{"formula": "Zr4CN", "sg": "Cmmm", "xc": "HSE06", "theoretical band gap [eV]": 0.00}
{"formula": "alpha-TeO2", "sg": "P41212", "case": "-1.2% uniaxial strain along [100]", "xc": "r2SCAN", "theoretical band gap [eV]": 3.43, "experiment": "unstrained TeO2 (P41212): band gap 3.58 eV (powder, 295 K, diffuse reflectance)"}
{"formula": "B2 N1 P1", "sg": "P-4m2, No. 115", "case": "+2% biaxial strain in the (001) plane, other dimensions held", "xc": "B3LYP", "theoretical band gap [eV]": 2.21}
{"formula": "LiBeAs", "sg": "P63/mmc", "xc": "EV93", "theoretical band gap [eV]": 0.00}